Computed values

hybrid DFT (HSE06) predicts that rutile TiO2 [P42/mnm] (+0.75% uniaxial strain along [001]) has a calculated smallest direct gap of 3.391 eV. In experiments on unstrained TiO2 (rutile, P42/mnm), the smallest direct gap is 3.2 eV. optB88-vdW gives ZrSnCl6 [No. 162] (remark: without LO-TO splitting) a highest-frequency Γ mode without LO–TO splitting of 327 cm-1. DFT-LDA predicts that BaAl2HfO6 [No. 155] has a calculated smallest direct gap of 3.182 eV. DFT-LDA gives TaNb3N4 [No. 6] (-0.5% [010] uniaxial strain) a D(E) averaged from about 0.2 eV below to about 0.2 eV above EF of 0.297 states/eV per atom. DFT (PBE) gives a 2D sheet of BiCl3 a mean nearest-neighbor separation of 2.751 Å, a vertical distance between the top and bottom atoms of 3.136 Å, a unit cell dimension a of 7.106 Å and a Cl-site bond length averaged over the 2 nearest neighbours of 2.751 Å. DFT (PBE) gives GaAlP2 [No. 160] a single-crystal elastic constant C33 of 162.9 GPa, a single-crystal elastic constant C44 of 43.25 GPa, a Poisson's ratio from the Hill-averaged bulk and shear moduli of 0.245, an estimated Vickers hardness (empirical correlation) of 7.390 GPa, an aggregate compressional wave velocity VP of 6.782 km/s and a speed of sound (shear waves, polycrystal) of 3.939 km/s. vdW-DF2 gives InAu7O4 [No. 12] a calculated smallest direct gap of 0.600 eV. DFT (PBEsol) gives Nd2V2O7 [No. 227] (+1.5% (001) biaxial strain) an average volume per atom of 11.9 Å³ per atom. GLLB-SC predicts that InGaO3 [No. 148] (under 16 GPa pressure) has a me* of 0.27 m_e. DFT (PBE) gives a 2D sheet of GeBiSbTe4 (-1% in-plane biaxial strain) a strain-induced change in total energy of 1.508 meV/atom and a mean in-plane 2D stress (positive = tensile) of -1.070 N/m. DFT (PBE) gives Si3C2Ge [C2221] an E_form of 0.19 eV per atom. DFT (PBEsol) gives SnGe9 [No. 44] a D(E) averaged from about 0.2 eV below to about 0.2 eV above EF of 0.031 states/eV per atom. PBEsol+SOC predicts that CsCl-type LaHg [Pm-3m] (+3% biaxial strain in the (001) plane) has a min. optical phonon freq. at Γ (imag. as negative) of 76.26 cm-1. r²SCAN+rVV10 gives Ta3VO10 [Cm] (remark: doubtful: it includes the strain energy of another functional's geometry) an E_form of -2.77 eV per atom. SevenNet-0 (machine-learned potential) predicts that Hg2AsI [No. 160] has an arithmetic mean of the Voigt and Reuss shear moduli of 4.68 GPa, a Young's modulus (Voigt–Reuss–Hill average) of 12.89 GPa, a single-crystal elastic constant C11 of 42.03 GPa, a single-crystal elastic constant C12 of 26.47 GPa, a single-crystal elastic constant C13 of 5.79 GPa and a single-crystal elastic constant C33 of 19.13 GPa. MACE-MPA-0 (machine-learned potential) predicts that Sn4GeSeTe4 [No. 160] has an E_form of -0.28 eV per atom. DFT-LDA predicts that WReSe4 [No. 187] (under 2 GPa pressure) has a D(E) averaged from about 0.2 eV below to about 0.2 eV above EF of 0.511 states/eV per atom. SevenNet-0 (machine-learned potential) predicts that NaVO2 [C2/m] (-0.5% biaxial strain in the (001) plane) has an average volume per atom of 11.0 Å³ per atom. PW91 predicts that Pb2TeS [No. 69] (under 4 GPa pressure) has a D(E) averaged from about 0.2 eV below to about 0.2 eV above EF of 0.306 states/eV per atom. DFT (PBEsol) gives MgGeO2 [No. 129] a calculated smallest direct gap of 0.948 eV. DFT-LDA predicts that Mn2Sb2Te5 [No. 164] (alternating spin-up and spin-down (10-11) planes) (remark: doubtful: it includes the strain energy of another functional's geometry) has a total energy relative to the ferromagnetically initialized calculation of -59.68 meV per Mn atom. DFT (PBEsol) predicts that FeNiB2 [No. 119] (-4.5% (110) biaxial strain, out-of-plane dimension fixed) has a magnetic moment of 0.18 μB per atom. HSE06@PBE predicts that monoclinic GaAlO3 [C2/m] (+5.4% shear strain between [001] and [010]) has a calculated smallest direct gap of 5.139 eV. When GaAlO3 (alloy, R-3c) is measured, the band gap is 6.45 eV (film, XPS energy-loss onset). MACE-MPA-0+D3(BJ) (machine-learned potential) gives Mg3CdO4 [No. 221] (-1.5% (111) biaxial strain, out-of-plane dimension fixed) a strain-induced change in total energy of 5.786 meV/atom and a direction-averaged in-plane stress σip (positive for tension) of -6.042 GPa.